Simulation summary

Formula	Symmetry	System	Theory	Remark	Result	measured
Sn$_5$S$_2$Se$_8$	P-3m1, No. 164	-	DFT (LDA)	-	calculated lowest direct bandgap 0.692 eV	-
Cu$_3$CoSb$_2$	P4mm, No. 99	-	MACE-MPA-0 (machine-learned potential)	-	lowest zone-center optical phonon frequency (negative if imaginary) 77.10 1/cm	-
Mn$_6$InGaN$_2$	P4/mmm, No. 123	(001) biaxial strain, ε = -1.5%	MACE-MPA-0 (machine-learned potential)	-	atomic volume 11.5 Å3/atom	-
CoPt	Pm-3m	-	DFT-PBEsol	doubtful; without LO-TO splitting	highest Γ-point phonon frequency 208 1/cm	-
HfZrTi2S8	Pm	-	DFT-PBE	-	ρ$_{calc}$ 4.489 g/cm3; mean NN distance 2.492 Å; cell parameter a 6.472 Å; unit-cell edge length b 3.730 Å; lattice constant c 10.01 Å; angle between the a and c axes of the conventional cell 107.8 deg	-
Ge2V2O5	P-3m1	-	rev-vdW-DF2	-	E$_f$ -1.73 eV per atom	-
MnBr$_2$	R-3m, No. 166	-	LDA (VWN)	not the ground state	magnetic moment 1.67 μB/atom	-
fluorite PrO$_2$	Fm-3m, No. 225	at 12 GPa	HSE03	-	calculated electronic band gap 0.00 eV	PrO2 (fluorite, Fm-3m) at ambient pressure: band gap = 2.0 eV (powder, diffuse reflectance)
VNb2TaS8	Cmmm	-	DFT-PBE	-	E$_f$ -0.85 eV per atom	-
GaAlAsP	Pmm2, No. 25	at 4.5 GPa	GW (G0W0 from PBE)	-	calculated lowest direct bandgap 2.057 eV	-
LuLaTe$_6$	-	atomically thin sheet, isotropic in-plane strain of -0.75%	vdW-DF-C09	-	work function Φ 5.11 eV	-
PdCoO$_2$ delafossite	-	at 12 GPa	DFT-PBE	-	relative volume change -5.253 %	-
HFeSe2	Pnnm	-	DFT-PBEsol	-	longest Se bond length in the first coordination shell 1.705 Å	-
GaSe	P-6m2	-	r2SCAN+D3(BJ)	-	modulus of rigidity (Hill average) 19.66 GPa; Young's modulus (Voigt–Reuss–Hill average) 48.72 GPa; energy per atom referenced to the R3m structure 0.19 meV atom⁻¹	-
Co$_3$RuSi$_4$	R3, No. 146	-	DFT-PBEsol	-	E$_f$ -0.69 eV per atom	-
OsPb	P213	-	DFT-HSE06	doubtful: the step to a band edge, which was taken from another method's bands, may not hold here	calculated lowest direct bandgap 0.458 eV	-